DFT results

According to r²SCAN, In2Ga2PAs3 [Cmm2] (67% unlike-species pairs, P1 ordering) has a volume per atom of 25 Å³ per atom.
According to r²SCAN+rVV10, C3H6CrN2O6 [P21/m] (-0.75% isotropic strain within the (001) plane) has a volume per atom of 10 Å³ per atom.
At the PBEsol level, Rb2K2Ag2AsP [P1] shows a volume per atom of 30 Å³ per atom.
According to PBEsol, TiZnAu [I4mm] has a volume per atom of 16 Å³ per atom.
At the PET-OMat-S (machine-learned potential) level, NbMoC2 [P-62m] shows a volume per atom of 11 Å³ per atom.
According to r²SCAN, B2 AgLi has a volume per atom of 15 Å³ per atom. Measurements on it find a volume of 15.90 Å³/atom (diffraction).
At the HSE06 level, Mg4MnSe4Te [I-4] shows a volume per atom of 28 Å³ per atom.
According to MACE-MPA-0 (machine-learned potential), HfCo2Ni2Ga3 [P-4m2] has a volume per atom of 13 Å³ per atom.
At the r²SCAN level, open-framework silicon (Si24) (+0.8% axial strain in the [001] direction) shows a volume per atom of 22 Å³ per atom. In the lab, unstrained Si (Fd-3m) shows a volume of 20.02 Å³/atom (298 K, diffraction).
According to PET-OMAD-S (machine-learned potential), CsGeBiI6 [P312] has a volume per atom of 49 Å³ per atom.
At the r²SCAN level, BaMgCu2P2 [P-3m1] (-3% isotropic strain within the (10-10) plane) shows a volume per atom of 18 Å³ per atom.
At the PET-OMat-S (machine-learned potential) level, Cu3SbTe4 [Fmm2] (atomic ordering with I-42m symmetry) shows a volume per atom of 29 Å³ per atom.
According to rev-vdW-DF2, MoTa2SnSe8 [P2/m] has a volume per atom of 23 Å³ per atom.
According to PBEsol, rhodium metal [Im-3m] has a volume per atom of 14 Å³ per atom. In the lab, Rh (Fm-3m) shows a volume of 13.75 Å³/atom (diffraction).
At the PBEsol level, HfMn2Hg3 [P4/mmm] shows a volume per atom of 18 Å³ per atom.
At the rev-vdW-DF2 level, Pd3TeSSe4 [P3m1] (+0.5% isotropic strain within the (0001) plane) shows a volume per atom of 20 Å³ per atom.
At the r²SCAN+D3(BJ) level, HfSn4Se10 [P-3m1] (-4.5% axial strain in the [1-100] direction) shows a volume per atom of 25 Å³ per atom.
At the PET-OMAD-S (machine-learned potential) level, Nb3In [Pm-3n] (-2% biaxial strain in the (001) plane) shows a volume per atom of 18 Å³ per atom. In the lab, unstrained Nb3In (Pm-3n) shows a volume of 18.64 Å³/atom (diffraction).
According to PET-OMat-S (machine-learned potential), CuZnO2 [P3m1] has a volume per atom of 12 Å³ per atom.
According to PBEsol, CrPtPd6 [P4/mmm] has a volume per atom of 14 Å³ per atom.
At the r²SCAN+rVV10 level, Pd4AgGa [Cmmm] shows a volume per atom of 15 Å³ per atom.
At the PET-OMat-S (machine-learned potential) level, SrPtNi4 [P-6m2] shows a volume per atom of 15 Å³ per atom.
According to r²SCAN, Hf3Nb3Pt2 [Pmm2] (-1.5% axial strain in the [010] direction) has a volume per atom of 18 Å³ per atom.
At the PET-OMat-S (machine-learned potential) level, NbAu5 [Cmmm] shows a volume per atom of 18 Å³ per atom.
According to PBEsol, RuAgF6 [P-31c] has a volume per atom of 15 Å³ per atom.
According to PET-OMat-S (machine-learned potential), Ti2FeCo9 [P4/mmm] has a volume per atom of 11 Å³ per atom.
At the PET-OMAD-S (machine-learned potential) level, Pt5Zn3 [Pbam] shows a volume per atom of 14 Å³ per atom.
At the HSE06 level, indium niobate [P21212] shows a volume per atom of 12 Å³ per atom. When InNbO4 (P2/c) is measured, the volume is 11.96 Å³/atom (diffraction).
At the LDA level, magnesium boron nitride [P4/mmm] (+2% isotropic strain within the (001) plane) shows a volume per atom of 11 Å³ per atom. When unstrained Mg3BN3 (P63/mmc) is measured, the volume is 12.46 Å³/atom (diffraction).
At the PET-MAD-S 1.6 (machine-learned potential) level, Cd2SnSe3S [Cm] shows a volume per atom of 29 Å³ per atom.
According to PBEsol, GeBi2S2Te2 [Pmm2] (under 0.5 GPa) has a volume per atom of 28 Å³ per atom.
At the PBEsol level, NaAgCdSeS [P3m1] (+3% axial strain in the [1-100] direction) shows a volume per atom of 22 Å³ per atom.